Simulation summary

formula & space group & system & theory & calculated widest gap near the Fermi level [eV] & calculated gap between filled and empty levels [eV] & experimental value \\
\hline
monoclinic Ga3AlO6 & #8 & neutral missing Al atom, 40-atom simulation cell & GGA-PBE & 2.281 & 0.055 & Al0.5Ga1.5O3 (alloy, monoclinic beta, C2/m): band gap 5.15 eV (film, XPS energy loss onset) \\